Calculated properties

With hybrid DFT (HSE06), we obtain for orthorhombic CaCoF4 [No. 65] a calculated lowest direct bandgap of 5.24 eV. Calculations on monoclinic CaO6Se2 [No. 14] with hybrid DFT (HSE06) yield a calculated lowest direct bandgap of 5.27 eV and a calculated band gap in the presence of spin-orbit coupling of 5.06 eV. Calculations on KTiS2 [R3m] with hybrid DFT (HSE06) yield a calculated lowest direct bandgap of 1.87 eV. Calculations on orthorhombic AgCl4LiMn [No. 74] with hybrid DFT (HSE06) yield a calculated lowest direct bandgap of 4.57 eV. Calculations on monoclinic Cl6Co2Pb [No. 12] with hybrid DFT (HSE06) yield a calculated lowest direct bandgap of 3.99 eV and a calculated band gap in the presence of spin-orbit coupling of 3.75 eV. With hybrid DFT (HSE06), we obtain for triclinic MnO5S [No. 2] a calculated lowest direct bandgap of 0.89 eV. With hybrid DFT (HSE06), we obtain for hexagonal Ca6CrN5 [No. 193] a calculated lowest direct bandgap of 2.02 eV. With hybrid DFT (HSE06), we obtain for monoclinic chromium(III) iodide a calculated lowest direct bandgap of 1.84 eV and a calculated band gap in the presence of spin-orbit coupling of 1.47 eV. Experiment gives CrI3 (C2/m) an optical gap of 1.14 eV (single crystal, 300 K, transmittance and reflectance).